Calculations on calcium nitride [P63/mmc] with r2SCAN yield an electron effective mass m* of 0.30 m0.
With MS2, we obtain for carbon dioxide [Pa-3] (at 2 GPa) an electron effective mass m* of 0.71 m0.
Calculations on CdZn4SeTe4 [Imm2] with r²SCAN+rVV10 yield an electron effective mass m* of 0.11 m0.
Calculations on S [P3221] (at 0.5 GPa) with rev-vdW-DF2 yield an electron effective mass m* of 0.55 m0.
Calculations on Al6As5Sb [Pm] with LDA (remark: doubtful) yield an electron effective mass m* of 0.24 m0.
Calculations on strontium indate [Ama2] (under biaxial strain of +1.5% in the (001) plane, other dimensions fixed) with r2SCAN yield an electron effective mass m* of 0.33 m0.
With PBEsol, we obtain for SnBeLi2Se4 [I-4] (at 1 GPa) an electron effective mass m* of 0.29 m0.
Calculations on Sn5MgO6 [P4mm] ((001) plane strained biaxially by -2%) with rev-vdW-DF2 yield an electron effective mass m* of 0.40 m0.
Calculations on SrGeF [R-3m] with TASK yield an electron effective mass m* of 0.11 m0.
With r2SCAN, we obtain for In3Sc2YN6 [Cm] an electron effective mass m* of 0.18 m0.
Calculations on In2ZrI6 [R-3] with LAK yield an electron effective mass m* of 1.49 m0.
With r2SCAN, we obtain for AuNa3S2 [R32] an electron effective mass m* of 0.53 m0.
Calculations on C14H8S2 [P21/c] (constrained to the C14H8Se2 lattice) with rVV10 (remark: doubtful) yield an electron effective mass m* of 2.50 m0.
With r²SCAN+D3(BJ)-ATM+SOC, we obtain for thiourea phase I (CH4N2S) an electron effective mass m* of 2.14 m0.
With r2SCAN, we obtain for indium disilicate [C2/m] ((010) plane strained biaxially by -1.5%) an electron effective mass m* of 0.38 m0.
Calculations on C8H18N2Te4 [C2/m] with HSE06+D3(BJ) yield an electron effective mass m* of 1.18 m0.
With PBEsol, we obtain for InAl4P2Sb3 [Imm2] (+0.75% uniaxial deformation along [001]) an electron effective mass m* of 0.14 m0.
Calculations on Ti2Si5C7 [R3m] ((0001) plane strained biaxially by -2.25%) with r2SCAN yield an electron effective mass m* of 0.55 m0.
With rev-vdW-DF2, we obtain for In2Mg2S3Te2 [P-3m1] an electron effective mass m* of 0.30 m0.
Calculations on MgPbP2 [I-42d] (+1.6% uniaxial strain along [001]) with HSE06 yield an electron effective mass m* of 0.11 m0.
As measured, Bi2O2Se (I4/mmm) has an electron mass of 0.17 m_e (tetragonal anti-ThCr2Si2 type, single crystal, in the basal plane, Shubnikov-de Haas). Calculations on bismuth oxyselenide [I4/mmm] with PBEsol yield an electron effective mass m* of 0.16 m0.
Calculations on digallium triselenide [P61] (constrained to the Ga2S3 lattice) with r2SCAN yield an electron effective mass m* of 0.25 m0.
With BLYP+D3(BJ), we obtain for C8H8N2O2 [C2/c] (at 1.5 GPa) an electron effective mass m* of 1.90 m0.
Calculations on CdCu2SiTe4 [Ama2] with mBJ (remark: doubtful) yield an electron effective mass m* of 0.51 m0.
Calculations on 2H-WTe2 [P63/mmc] (at 4 GPa) with r²SCAN+rVV10 yield an electron effective mass m* of 0.38 m0.
Calculations on wolframite indium tantalate with vdW-DF2 yield an electron effective mass m* of 1.03 m0.
Calculations on montroydite (mercury(II) oxide) [Pnma] (+0.75% uniaxial deformation along [100]) with rev-vdW-DF2 yield an electron effective mass m* of 1.16 m0.
With r²SCAN+D3(BJ), we obtain for Bi4SSe3Te2 [R3m] an electron effective mass m* of 0.16 m0.
With r²SCAN+rVV10, we obtain for MnSrTeO6 [P312] an electron effective mass m* of 1.03 m0.
Calculations on CdRb2CsF5 [Immm] (under biaxial strain of -2.25% in the (100) plane, other dimensions fixed) with PBEsol yield an electron effective mass m* of 0.49 m0.
Calculations on Ge5S2SeTe2 [I4mm] with LDA (remark: doubtful: the gap is so narrow that the bands may be inverted) yield an electron effective mass m* of 0.13 m0.
Calculations on potassium oxopentachloromolybdate(V) [I4mm] with PBEsol (remark: doubtful) yield an electron effective mass m* of 1.62 m0.